compound & symmetry & system & theory & remark & result & expt. \\
\hline
Zr8Co2NiPd & P422 & - & HSE06 & - & average volume per atom 19 A^3/atom & - \\
Y3SiC & Pm-3m & with the lattice vectors of Sc3SiC & HSE06 & - & calculated band gap E_g 0.0 eV & - \\
SrCuNiZn2 & Cmcm & - & HSE06 & - & E_form -0.1 eV per atom & - \\
InAlPSb & R3m & - & PBEsol & without LO-TO splitting & highest-frequency Γ mode without LO–TO splitting 340 cm^-1 & - \\
Ti5MoCo4 & P4/mmm & -0.75% biaxial strain in the (110) plane & EAM (force field) & - & strain-induced change in total energy 1.310 meV atom⁻¹; direction-averaged in-plane stress σ_ip (positive for tension) -1.933 GPa & - \\
PtNi3 & R-3m & - & PBEsol & - & net spin moment 0.6 μ_B/atom & Ni0.75Pt0.25 (alloy): saturation moment per atom = 0.44 μB \\
stannite CZGS & I-42m & -1.5% (001) biaxial strain & CHGNet 0.3.0 (machine-learned potential) & without LO-TO splitting & highest-frequency Γ mode without LO–TO splitting 281 cm^-1 & - \\
SbTaO4 & Pnc2 & - & MACE-MPA-0 (machine-learned potential) & - & average volume per atom 14 A^3/atom & SbTaO4 (Pnna): volume = 13.37 Å³/atom (diffraction) \\
PdNi2InSb & P3m1 & at 7.5 gigapascals & PBEsol & - & lowest zone-center optical phonon frequency (negative if imaginary) 95.53 cm^-1 & - \\
Zr3MnO & Pm-3m & - & BLYP & - & electronic DOS in a window of about ±0.2 eV centered on the Fermi energy 0.921 states/eV per atom; spin polarization around the Fermi energy -18.43 %; maximum local spin moment 3.510 μ_B & - \\
TiPd3Au2 & Cmmm & - & EAM (force field) & - & lowest zone-center optical phonon frequency (negative if imaginary) 82.83 cm^-1 & - \\
ordered Mg0.2Cd0.4Hg0.4Te & R3m & - & AM05 & - & E_form -0.4 eV per atom & - \\
ordered W0.75Mo0.25C & Pmm2 & - & PBEsol & - & Debye temperature from elastic constants 683.8 K & - \\
Ti3Cu3SiGe2 & P-62m & - & LDA & - & average volume per atom 13 A^3/atom & - \\
ordered KYSe0.5S1.5 & Cm & - & PBEsol & doubtful: it relaxed to a cell whose proportions differ from the given one's by over 8% & bulk elastic modulus 43 GPa & - \\
zinc-blende gallium(III) nitride & - & - & PET-OMAD-S (machine-learned potential) & - & ν_VRH 0.265; v_L (polycrystal) 7.156 km s⁻¹; v_t (polycrystal) 4.046 km s⁻¹; Debye temperature from elastic constants 595.6 K & GaN (P63mc): Poisson's ratio = 0.18 (single crystal, 298 K), longitudinal speed of sound = 7.799 km/s (single crystal, average of measured single-crystal elastic constants), transverse speed of sound = 4.444 km/s (single crystal, average of measured single-crystal elastic constants), Debye temperature = 600 K (298 K) \\